{"compound": "Al10P8SbAs", "space_group": "Pm", "system": "on the lattice of Ga10P8SbAs", "method": "HSE03", "calculated Eg (direct) [eV]": 0.939}
{"compound": "MgZnO2", "space_group": "P-4m2", "system": "+0.75% biaxial strain in the (001) plane", "method": "optB88-vdW", "calculated Eg (direct) [eV]": 2.058, "observed": "MgZnO2 (alloy, P63mc): band gap = 4.5 eV (film)"}
{"compound": "BaZrO₂Se", "space_group": "P4/mmm, No. 123", "method": "HSE06 hybrid DFT", "calculated Eg (direct) [eV]": 3.043}
{"compound": "Y₂Ni₂BiSb", "space_group": "R3m, No. 160", "method": "LAK", "calculated Eg (direct) [eV]": 1.258}
{"compound": "cubic rubidium cadmium fluoride", "method": "GW (G₀W₀@PBE)", "calculated Eg (direct) [eV]": 7.775}
{"compound": "SrSnS3", "space_group": "R3m", "system": "at 1 GPa", "method": "DFT-LDA", "calculated Eg (direct) [eV]": 0.576}
{"compound": "luzonite-type In₀.₇₅Ga₀.₂₅As", "space_group": "P4̄3m, No. 215", "method": "PW91", "remark": "doubtful: the gap is so narrow that the bands may be crossed or inverted", "calculated Eg (direct) [eV]": 0.033, "observed": "In0.75Ga0.25As (alloy, F-43m): band gap = 0.57 eV (12 K, band-to-band photoluminescence peak)"}
{"compound": "ordered Zn₀.₅Cd₀.₅Te", "space_group": "R3m, No. 160", "system": "+0.75% isotropic strain within the (0001) plane", "method": "PBE+D3(BJ)", "calculated Eg (direct) [eV]": 0.757}